PBE+D3(BJ) run on trigonal Se, ε_biax = -0.5% in the (0001) plane (remark: doubtful: it relaxed to a cell whose proportions differ from the given one's by over 8%) finished: average volume per atom = 24.3 Å3/atom [observed: unstrained Se (P3121): volume = 26.10 Å³/atom (diffraction)]
SevenNet-0 (machine-learned potential) run on AlBNSb in P3m1, trigonal finished: average volume per atom = 14.0 Å3/atom
PBEsol run on BVO4 in I-4, tetragonal, +1.6% axial strain in the [110] direction finished: average volume per atom = 15.4 Å3/atom
LDA run on SnSi7 in P-43m, cubic finished: average volume per atom = 21.1 Å3/atom
MACE-MPA-0 (machine-learned potential) run on TiTaRuCo in P4mm, tetragonal, ε_biax = +3% in the (110) plane finished: average volume per atom = 14.8 Å3/atom
PET-OMAD-S (machine-learned potential) run on SnSi5C2Ge4 in Pm, monoclinic, ε_biax = -0.5% in the (001) plane finished: average volume per atom = 17.4 Å3/atom
PET-OMAD-S (machine-learned potential) run on Si in I-43m, cubic finished: average volume per atom = 22.0 Å3/atom [observed: Si (Fd-3m): volume = 20.02 Å³/atom (298 K, diffraction)]
PET-MAD-S 1.6 (machine-learned potential) run on In3GaP4 in P-43m, -2% uniaxial strain along [111] finished: average volume per atom = 24.0 Å3/atom
PBEsol run on Ta5Pt3Si8 in Pm finished: average volume per atom = 14.9 Å3/atom
EAM (force field) run on Mg2Cu in P6222, hexagonal (remark: doubtful: it relaxed to a cell whose proportions differ from the given one's by over 8%) finished: average volume per atom = 19.6 Å3/atom [observed: Mg2Cu (Fddd): volume = 18.22 Å³/atom (diffraction)]
PBE+D3(BJ) run on AuInCl4 in C2/m, monoclinic finished: average volume per atom = 26.0 Å3/atom
r²SCAN run on Na2TaNbO6 in R3 finished: average volume per atom = 11.9 Å3/atom